First-principles data

Within r2SCAN meta-GGA, a (110) surface slab of CoFeZn (with a thickness of about 10 Å) is found to have a work function of 4.9 eV.
The (100) surface of BaCaSb (P4/nmm) (4.9 Å film) was studied in DFT (PBEsol), where its work function equals 2.3 eV.
The (001) surface plane of AuCu2 (I4_1/amd, #141) (film thickness 23.0 Å) was studied in HSE06 hybrid DFT, where its work function equals 4.6 eV.
Within WC, the (11-20) surface of Hf3N (R-3c) (11.0 Å film) is found to have a work function of 3.3 eV.
Within DFT-LDA, the (001) surface plane of Pt5Rh2 (C2/m, #12) (film thickness 18.2 Å) is found to have a work function of 5.4 eV.
An atomically thin sheet of NbTe4W (Cm, #8) (1L) was studied in r²SCAN+rVV10, where its work function equals 5.1 eV.
Within DFT-LDA, the (110) surface plane of NiPd5 (P4/mmm, #123) (film thickness 3.8 Å) is found to have a work function of 5.3 eV.
Within SG4, the (111) surface plane of La6NiSn2 (Fm-3m, #225) (film thickness 17.6 Å) is found to have a work function of 2.7 eV.
Within r2SCAN meta-GGA, the (11-20) surface plane of BaCu2Ni (R-3m, #166) (film thickness 4.2 Å) is found to have a work function of 3.4 eV.
The (10-10) surface plane of CaScSe2 (R-3m, #166) (film thickness 6.8 Å) was studied in SOGGA, where its work function equals 3.6 eV.
The (110) surface plane of Al2IrRu3Ta2 (P4mm, #99) (film thickness 8.7 Å) was studied in DFT (PBEsol), where its work function equals 4.7 eV.
The (110) surface of HfPdCuIn (F-43m) (9.1 Å film) was studied in r2SCAN meta-GGA, where its work function equals 4.3 eV.
Within DFT-LDA, the (001) surface plane of LaPb (I4_1/amd, #141) (film thickness 22.1 Å) is found to have a work function of 3.2 eV.
The (001) surface plane of Sn2YZn2 (Cmcm, #63) (film thickness 4.3 Å) was studied in DFT (PBEsol), where its work function equals 4.3 eV.
A (001) surface slab of Cu4MgP2 (slab thickness of about 9 Å, surface indexed in the ordered cell) was studied in DFT-LDA, where its work function equals 5.1 eV.
The (11-20) surface plane of C2SeTeZr4 (P-6m2, #187) (film thickness 8.7 Å) was studied in r2SCAN meta-GGA, where its work function equals 3.7 eV.
An atomically thin sheet of ReS4Sn (Pmma, #51) (layer count 2) was studied in rev-vdW-DF2, where its work function equals 3.5 eV.
Within DFT-LDA, the (100) surface plane of Ge2La3Ni2 (Immm, #71) (film thickness 8.5 Å) is found to have a work function of 3.4 eV.
The (11-20) surface plane of CoNiSi3Ta (R3m, #160) (film thickness 3.9 Å) was studied in HSE12s, where its work function equals 4.5 eV.
The (11-20) surface of La6Ag2Zn (P-3m1) (10.9 Å film) was studied in HSE06 hybrid DFT, where its work function equals 2.9 eV.
Within DFT (PBEsol), a (001) surface slab of La3P2Pt3 (slab thickness of about 8 Å, surface indexed in the ordered cell) is found to have a work function of 3.9 eV.
The (100) surface plane of BaPtSi3 (I4mm, #107) (film thickness 11.0 Å) was studied in DFT-LDA, where its work function equals 3.8 eV.
Within WC, the (101) surface of Zr4TiZn (P4/mmm) (12.0 Å film) is found to have a work function of 2.9 eV.
The (110) surface plane of AlMgNbRu (F-43m, #216) (film thickness 8.8 Å) was studied in TASK, where its work function equals 3.8 eV.
Within DFT (PBEsol), the (110) surface plane of CoFeGaTi (F-43m, #216) (film thickness 8.1 Å) is found to have a work function of 4.6 eV.
The (110) surface of ZrPtZn2 (F-43m) (8.9 Å film) was studied in HSE06 hybrid DFT, where its work function equals 4.0 eV.
Within r2SCAN meta-GGA, the (010) surface plane of C4CrHf2Ti (C2/m, #12) (film thickness 4.7 Å) (remark: doubtful) is found to have a work function of 3.9 eV.
The (110) surface plane of tetragonal GeP (film thickness 5.0 Å) was studied in BEEF-vdW, where its work function equals 5.2 eV.
Within r²SCAN+SOC, the (11-20) surface of HfZrCN (P3m1) (6.4 Å film) is found to have a work function of 3.5 eV.
The (100) surface plane of Bi2CuO4 (I4/mmm, #139) (film thickness 5.9 Å) was studied in HSE06 hybrid DFT (remark: doubtful), where its work function equals 4.7 eV. As measured, Bi2CuO4 (P4/ncc) has a work function of 5.79 eV (film, UPS secondary-electron cutoff).
The (100) surface plane of BiHfZr (I4mm, #107) (film thickness 11.2 Å) was studied in HSE06 hybrid DFT, where its work function equals 3.7 eV.
Within r2SCAN meta-GGA, a (110) film of CaMgY2 (about 8 Å thick (on the ordered crystal's own axes), with Ba for the outermost Ca) is found to have a work function of 2.6 eV.